formula  space group  system  theory  volume [Å³/atom]  measured
In4NP3  R3m  -  GFN1-xTB (tight binding)  24.4  -
NaSr2SbO  P4/mmm  -  AM05  24.3  -
PdAuCu2  R3m  -  EAM (force field)  14.2  -
B2AsN  P-4m2  -  SG4  9.4  -
BeZn4SeTe4  Imm2  +1.5% biaxial strain in the (001) plane  DFT-r2SCAN  26.5  -
BaIn2O4  Fd-3m  6 GPa  MACE-MPA-0 (machine-learned potential)  16.1  BaIn2O4 (P21/c) at ambient pressure: volume 14.68 Å³/atom (diffraction)
Sc2SbBi  P63/mmc  biaxial ε_∥ = +1%, (0001) plane  DFT-HSE06  26.6  -
Ti3Te  Pm-3n  -  DFT-PBEsol  16.9  -